Simulation summary

Crystal; Space group; System; Method; Remark; Computed bandgap energy [eV]; measured
In2PBr; Pmn21; -1.5% uniaxial strain along [100]; PBE+D3(BJ); doubtful: the k-points may have missed a band edge, or a crossing of bands; 0.32; -
ordered Ga0.5Al0.5N; P3m1; -; r2SCAN; -; 3.39; -
KTO (KTaO3); Pm-3m; -; GW (G0W0 from PBE); -; 3.41; band gap = 3.6 eV (n-type)
Li2SrTaNbO7; Cmcm; -; HSE06@PBE; -; 3.77; -
ferroelectric LiTaO3; R3c; +1.2% biaxial strain in the (0001) plane; PBE; -; 3.67; unstrained LiTaO3 (R3c): band gap = 4.7 eV
ordered Ge0.5Si0.5O2; P6_3; -3% (0001) biaxial strain; SCAN; -; 4.88; -
cubic hafnia; Fm-3m; -; HSE06; -; 5.32; HfO2 (phase not stated): band gap = 6.0 eV (gate oxide)
Au7Zn; P2/m; -; PBEsol; -; 0.00; -
calcium sulfate (CaSO4); F-43m; under 1 GPa; PBEsol0; -; 7.56; -
rhombohedral Bi2Se3; R-3m; -; GW (G0W0 from PBE); -; 0.41; band gap = 0.2 eV (trigonal layered, optical measurement)
Hf4AgCu; C2/m; -3% axial strain along [001] at fixed cross-section; PBEsol; -; 0.00; -
W2AgPt; Pmm2; -; SCAN; -; 0.00; -
TaCuAl10; R-3; -; r2SCAN; -; 0.00; -
NbAg; P-6m2; -; PBE; -; 0.00; -
ScZnTl; P63/mmc; -; r2SCAN+D3(BJ)-ATM; -; 0.00; -
WMoS2Se2; P-6m2; under 4 GPa; PBE0; -; 1.66; WMoS2Se2 (alloy, P63/mmc): optical gap = 1.74 eV (nanostructure, UV-Vis absorbance)
Ba2TiSnO6; Fm-3m; -; r2SCAN; -; 3.60; -
Ga5P2As2Sb; Cm; -; HSE06@PBE; -; 1.29; -
BaSnO2Te; P4/mmm; -; PBE; -; 0.00; -
ordered Ge0.25Si0.75; R3m; +2.4% (0001) biaxial strain; GW (G0W0 from PBE); -; 0.85; -
cubic LAO; Pm-3m; +2% biaxial strain in (111), no Poisson relaxation; HSE03; -; 4.43; unstrained LaAlO3 (R-3c): band gap = 5.6 eV (single crystal, optical measurement)
monoclinic indium germanate; -; +1.2% (010) biaxial strain; mBJ; -; 3.89; unstrained In2Ge2O7 (C2/m): band gap = 4.43 eV
ordered TiSi0.5Ge0.5; Pmma; +2% biaxial strain in (010), no Poisson relaxation; WC; -; 0.00; -
ordered Ga0.25Al0.75N; Pm; Pm site ordering, fraction of unlike pairs = 33%; HSE06@PBE; -; 4.64; Ga0.25Al0.75N (alloy, P63mc): band gap = 5.2 eV (film, doped, 295 K, photoluminescence)
In2SeS; P-6m2; -; PBE+D3(BJ); -; 0.42; -
β-quartz silica; -; +1% strain applied along the [0001] axis; HSE06@PBE; -; 7.51; unstrained SiO2 (amorphous, fused silica): band gap = 9.0 eV (298 K)
InTaCSn; P3m1; under 0.5 GPa; vdW-DF-cx; -; 0.00; -
vanadium(III) oxide (V2O3); R-3m; +0.8% (0001) biaxial strain; PBEsol; -; 0.00; unstrained V2O3 (phase not stated): band gap = 0.6 eV (approximate, insulating phase below about 150 K)
WMoSe2Te2; P3m1; -; LDA; -; 0.68; -
ordered Ga0.5In0.5As; P3m1; -; HSE03; -; 0.28; Ga0.5In0.5As (alloy, F-43m): band gap = 0.81 eV
BiScO3; R3m; on the lattice of BiRuO3; PBEsol; -; 2.33; -
ordered Mg0.125Zn0.875Te; Pm; -; HSE06@PBE; -; 2.22; -